Simulation summary

With DFT (PBE), we obtain for ordered Mg₀.₅Zn₀.₅O in R3̄m (uniaxial ε_[11̄00] = +2%, ε⊥ = 0) (remark: without LO-TO splitting) a highest zone-center phonon frequency of 512 cm⁻¹.
With DFT (PBE), we obtain for YScAlN₃ in P3m1 (remark: without LO-TO splitting) a highest zone-center phonon frequency of 647 cm⁻¹.
With DFT-LDA, we obtain for 4H-SiC ((0001) in-plane biaxial strain of +2.25%) (remark: without LO-TO splitting) a highest zone-center phonon frequency of 898 cm⁻¹. When unstrained SiC (3-layer polytype, F-43m) is measured, the highest zone-centre phonon is 795 cm⁻¹ (Raman).
Calculations on zinc-blende CuBr (uniaxially strained by -1% along [111]) with optB86b-vdW (remark: without LO-TO splitting) yield a highest zone-center phonon frequency of 135 cm⁻¹. Experimentally, unstrained CuBr (F-43m) has a highest zone-centre phonon of 135 cm⁻¹ (77 K, inelastic neutron scattering).
Calculations on GaAs ((110) in-plane biaxial strain of -2%) with GFN1-xTB (tight binding) (remark: without LO-TO splitting) yield a highest zone-center phonon frequency of 230 cm⁻¹. Measurements on unstrained GaAs (F-43m) find a highest zone-centre phonon of 269 cm⁻¹ (far-infrared ellipsometry).
Calculations on Ba2LaNbO6 in C2/m (-1.2% biaxial strain in the (001) plane) with PET-OMAD-S (machine-learned potential) (remark: without LO-TO splitting) yield a highest zone-center phonon frequency of 729 cm⁻¹.
With MACE-MPA-0+D3(BJ) (machine-learned potential), we obtain for ordered Mg₀.₇₅Zn₀.₂₅O in P4/mmm (5 GPa) (remark: without LO-TO splitting) a highest zone-center phonon frequency of 587 cm⁻¹.
Calculations on M-type LuTaO₄ with PET-OMat-S (machine-learned potential) (remark: without LO-TO splitting) yield a highest zone-center phonon frequency of 800 cm⁻¹.
With MACE-MPA-0 (machine-learned potential), we obtain for Ge2CTe6 in C222 (remark: without LO-TO splitting) a highest zone-center phonon frequency of 400 cm⁻¹.
With PET-OMAD-S (machine-learned potential), we obtain for Sn₉C in Cm (remark: without LO-TO splitting) a highest zone-center phonon frequency of 528 cm⁻¹.
With SevenNet-0 (machine-learned potential), we obtain for Mg₂SnGeO₆ in R3 (remark: without LO-TO splitting) a highest zone-center phonon frequency of 628 cm⁻¹.
With non-SCC DFTB (tight binding), we obtain for α-cristobalite SiO2 in P41212 (+2% uniaxial strain along [001]) (remark: without LO-TO splitting) a highest zone-center phonon frequency of 1187 cm⁻¹. When unstrained SiO2 (P41212) is measured, the highest zone-centre phonon is 1196 cm⁻¹ (powder, infrared spectroscopy).